Computed values

TiWCN (space group P-3m1), biaxially strained by +1.5% in the (0001) plane, cell otherwise fixed by r²SCAN → density of states at the Fermi level 0.661 states/eV per atom
Cu3InO2 (space group Cmce) by PBEsol → volume 15.5 Å³/atom
Co3NiSi8 (space group C2/m), -1.5% biaxial strain in the (100) plane by PBEsol → lattice constant a 12.63 Å, lattice constant b 3.707 Å, lattice constant c 6.420 Å, density 5.160 g/cm³, mean distance to the nearest neighbour 2.278 Å, shortest distance from Co to its first shell of neighbours 2.269 Å
HfZnO3 (space group R3c) by PBE (remark: doubtful: it includes the strain energy of another functional's geometry) → formation energy -2.67 eV/atom
SnPbGe2 (space group P-4m2) by PET-OMat-S (machine-learned potential) → formation energy 0.15 eV/atom
BAlP2 (space group R3m) by PET-MAD-S 1.6+D3(BJ) (machine-learned potential) → volume 15.7 Å³/atom
Ga2In2SeTe3 (space group Fmm2) by PET-OMAD-S (machine-learned potential) → volume 27.6 Å³/atom
Ir2PtTiSi4 (space group Pm), uniaxially strained by -1.5% along [001] by PET-MAD-S 1.6 (machine-learned potential) → volume 14.9 Å³/atom
NiGeC (space group F-43m), using the NiSiC cell parameters by r²SCAN → density of states within about 0.2 eV of the Fermi level 0.307 states/eV per atom, mean Fermi velocity 5.548 10⁵ m/s, largest spin moment on one atom 0.000 μB
TiZr2Sr3O9 (space group Cmmm) by PBEsol → longest distance from Ti to its first shell of neighbours 2.023 Å
Pt10HgPbSi2 (space group Pmmm), -1.5% biaxial strain in the (100) plane by PBEsol → density of states within about 0.4 eV of the Fermi level 0.447 states/eV per atom, energy relative to the unstrained cell 5.279 meV/atom, mean in-plane stress, positive in tension -3.520 GPa
NiSe (space group P42/mmc) by PET-OMAD-S (machine-learned potential) → volume 17.9 Å³/atom [observed: NiSe (P63/mmc): volume = 15.55 Å³/atom (diffraction)]
PdAuSn8 (space group C222), -1.5% uniaxial strain along [010] by LDA → longest distance from Pd to its first shell of neighbours 2.773 Å, mean transverse strain 0.489 %
RbCsO (space group F-43m), (001)-plane biaxial strain: -1.5% by HSE06@PBE → theoretical smallest direct gap 3.685 eV
GaIn2P2As (space group Imm2) by PBEsol → lattice constant a 4.089 Å, lattice constant b 4.106 Å, lattice constant c 17.46 Å, density 4.942 g/cm³, mean distance to the nearest neighbour 2.481 Å
wurtzite AlP by PBE+D3(BJ) → elastic Debye temperature 541.4 K [observed: AlP (F-43m): Debye temperature = 687 K (300 K)]
cubic perovskite ZrPbO3, Pmmm initial structure by SCAN → energy relative to the Pm-3m structure 0.00 meV/atom
GaSc2N3 (space group P-3m1), (0001)-plane biaxial strain: -2.25% by PBE (remark: without LO-TO splitting) → highest zone-center phonon 660 cm-1
PbTiSr2O6 (space group Fm-3m), using the Ba2TiPbO6 cell parameters by r²SCAN0 → theoretical band gap 3.59 eV
AlTlPAs (space group P3m1) by RPBE → formation energy -0.11 eV/atom
MoW3S2Se6 (space group P3m1), uniaxially strained by -2% along [1-100] by PBE+D3(BJ) → mean transverse strain 0.349 %
IrRuCo2 (space group P4/mmm) by LDA (VWN) → magnetic moment 0.42 μB/atom
Ti2PbSrO6 (space group P4/mmm), (001)-plane biaxial strain: -1.2% by PBE (remark: doubtful) → hole mass (harmonic mean over directions) 1.413 m_e
ZnHgSTe (space group Pmm2) by Stillinger-Weber (force field) (remark: without LO-TO splitting) → highest zone-center phonon 419 cm-1
KYAl2Sb2 (space group Pmm2), at 3 GPa by PBE (remark: doubtful) → density of states within about 0.2 eV of the Fermi level 0.347 states/eV per atom
Zn2SiGeP4 (space group Pc), biaxially strained by +3.6% in the (010) plane, cell otherwise fixed by r²SCAN → mean distance to the nearest neighbour 2.325 Å, shortest distance from Ge to its first shell of neighbours 2.359 Å, longest distance from Ge to its first shell of neighbours 2.415 Å
Te2MoO9 (space group P-3m1), at 5 GPa by HSE06@PBE → theoretical band gap 2.05 eV
SbTe3 (space group R3m), at 4 GPa by PBEsol → lattice constant a 3.925 Å, lattice constant c 24.96 Å, density 7.549 g/cm³, mean distance to the nearest neighbour 3.034 Å, shortest distance from Sb to its first shell of neighbours 2.987 Å, longest distance from Sb to its first shell of neighbours 3.035 Å
HfSeTe, isolated sheet, using the VSeTe cell parameters by HSE06 → theoretical band gap 0.00 eV
InN (space group F-43m), (001)-plane biaxial strain: -1% by PBEsol → lowest optical phonon at the zone centre (negative if imaginary) 457.2 cm⁻¹
Al3CuNiRh (space group Amm2) by LDA → formation energy -0.69 eV/atom
Ge8SSe4Te3 (space group Pm) by LDA → hole mass (harmonic mean over directions) 0.568 m_e